First-principles data

Formula & Space group & Case & Functional & Remark & Result & lab value \\
\hline
tetragonal ordered Ba$_{0.5}$Ca$_{0.5}$Te & P4/mmm & on the lattice of BaSrTe2 & vdW-DF-C09 & - & compression modulus 34 GPa & - \\
tetragonal Cr$_2$FeNi$_3$ & P4/mmm & - & DFT-HSE06 & doubtful: it includes the strain energy of another functional's geometry & formation energy 0.40 eV/atom & - \\
rock-salt ZnS & Fm-3m & -0.8% biaxial strain in the (001) plane & DFT (LDA) & - & near-Fermi-level density of states (DOS, window half-width ≈ 0.2 eV) 0.244 states/eV per atom; mean Fermi speed 3.944 10⁵ m/s; elastic strain energy 1.212 meV atom⁻¹; average in-plane stress (tensile positive) -1.434 GPa & - \\
monoclinic Pb$_3$Mg$_3$S$_2$Se$_4$ & Cm & - & DFT-r2SCAN & - & volume 30.3 Å³/atom & - \\
HfPdBi & P-62m & - & DFT-PBEsol & - & near-Fermi-level density of states (DOS, window half-width ≈ 0.2 eV) 0.751 states/eV per atom & - \\
cubic Nd$_3$FeSn & Pm-3m & - & PET-OMat-S (machine-learned potential) & without LO-TO splitting & highest optical phonon frequency at Γ 119 cm-1 & - \\
tetragonal MnRh$_2$In & P4/mmm & - & PBEsol+DMFT & - & largest local d moment surviving at long times in the paramagnet 4.007 μ_B; highest instantaneous on-site magnetic moment of the d electrons 4.108 μ_B & - \\
hexagonal MnFe$_3$ & P6$_3$/mmc & - & OFR2 & - & net spin moment 0.00 μB/atom & - \\
rhombohedral Zr$_2$V$_2$C$_3$N & R-3m & - & SCAN+rVV10 & - & formation energy -0.83 eV/atom & - \\
tetragonal NaNbO$_3$ & P4mm & - & DFT-PBEsol & - & volume 12.3 Å³/atom & NaNbO3 (Pbcm): volume = 11.92 Å³/atom (diffraction) \\
monoclinic C$_2$H$_6$Zn & P2$_1$/c & at 4 GPa & PET-OMat-S+D3(BJ) (machine-learned potential) & - & volume 7.7 Å³/atom & - \\
rhombohedral Ru$_3$AlCo$_3$ & R3m & - & DFT-r2SCAN & not the ground state & net spin moment 1.19 μB/atom & - \\
Sr3Bi2Se6 & R-3m & +2.4% uniaxial strain along [1-100], other dimensions held & rev-vdW-DF2 & - & m$_e$* 0.23 mₑ & - \\
monoclinic ordered InP$_{0.375}$Sb$_{0.625}$ & Cm & Cm order with 29% unlike pairs & vdW-DF-C09 & - & calculated energy gap 0.00 eV & - \\
tetragonal Be$_2$CuAlTe$_4$ & I-42m & - & DFT-HSE06 & - & calculated density 5.159 g cm⁻³; ⟨d$_{NN}$⟩ 2.500 Å; unit cell dimension a 5.826 Å; c-axis lattice parameter 11.74 Å; ⟨d$_{NN}$⟩ (Al site, 4-fold coordination) 2.613 Å & - \\
trigonal Ca$_2$PbCl$_6$ & P-31m & P-31m order with 33% unlike pairs & rev-vdW-DF2 & - & calculated energy gap 3.54 eV & - \\
tetragonal FeGa$_3$ & P4$_2$/mnm & +1.5% uniaxial strain along [100] & DFT-PBEsol & - & hole effective mass m$_h$* harmonically averaged over directions 1.238 mₑ; elastic strain energy 1.767 meV atom⁻¹; tension-positive uniaxial stress 2.466 GPa & - \\
monoclinic K$_2$BaCd$_2$Se$_4$ & C2/m & - & vdW-DF-cx & - & m$_e$* 0.23 mₑ & - \\
Sn3SiC & Ima2 & at 2 GPa & DFT-PBEsol & doubtful & near-Fermi-level density of states (DOS, window half-width ≈ 0.2 eV) 0.295 states/eV per atom & - \\
Kr & P63/mmc & - & vdW-DF3-opt2 & - & compression modulus 4 GPa & Kr (solid, Fm-3m): bulk modulus = 3.44 GPa \\
SrCa2N2 & P-3m1 & - & DFT-r2SCAN & - & hole effective mass m$_h$* harmonically averaged over directions 1.466 mₑ; Voigt–Reuss–Hill shear modulus 32.61 GPa; Young's modulus E in the Hill approximation 84.73 GPa; single-crystal elastic constant C11 130.3 GPa; single-crystal elastic constant C12 53.66 GPa & - \\
tetragonal BaCuSeF & P4/nmm & - & DFT-PBEsol & - & m$_e$* 0.43 mₑ & - \\
rhombohedral ordered Sn$_{0.4}$Si$_{0.2}$Ge$_{0.4}$ & R3m & +2.4% biaxial strain in the (0001) plane, other dimensions held & DFT-PBEsol & - & near-Fermi-level density of states (DOS, window half-width ≈ 0.2 eV) 0.098 states/eV per atom; elastic strain energy 11.44 meV atom⁻¹; average in-plane stress (tensile positive) 2.835 GPa & - \\
rhombohedral LaInSeTe & R3m & - & DFT-PBEsol & - & m$_e$* 0.71 mₑ & - \\
orthorhombic ordered Ti$_4$Sn$_{0.5}$Ge$_{0.5}$N$_2$O & Imm2 & -3.6% biaxial strain in the (001) plane, other dimensions held & DFT-r2SCAN & - & near-Fermi-level density of states (DOS, window half-width ≈ 0.4 eV) 0.463 states/eV per atom; average in-plane stress (tensile positive) -20.61 GPa & - \\
Mg3P2O8 & Cmce & +1% biaxial strain in the (001) plane & DFT-PBEsol & - & volume 10.0 Å³/atom & unstrained Mg3P2O8 (P21/c): volume = 12.24 Å³/atom (296 K, diffraction) \\
hexagonal MoPd$_7$ & P-6m2 & - & DFT-HSE06 & - & lowest ω$_{opt}$(Γ) (< 0 if imaginary) -31.16 cm-1 & - \\
orthorhombic WAu$_3$ & Pmmn & +1.5% uniaxial strain along [010] & DFT-HSE06 & - & calculated energy gap 0.00 eV & - \\
ZrTaN2 & Pmma & - & LAK & - & near-Fermi-level density of states (DOS, window half-width ≈ 0.2 eV) 0.400 states/eV per atom & - \\
orthorhombic Mo$_3$Pt$_5$ & Pmm2 & - & HISS & - & near-Fermi-level density of states (DOS, window half-width ≈ 0.2 eV) 0.575 states/eV per atom & - \\
monoclinic ordered AgScTe$_{1.5}$Se$_{0.5}$ & Pc & - & PET-OMAD-S (machine-learned potential) & - & compression modulus 34 GPa & - \\
tetragonal HfTa$_2$Ge$_2$ & P4/mbm & +1% uniaxial strain along [110] & DFT-HSE06 & - & calculated energy gap 0.00 eV & - \\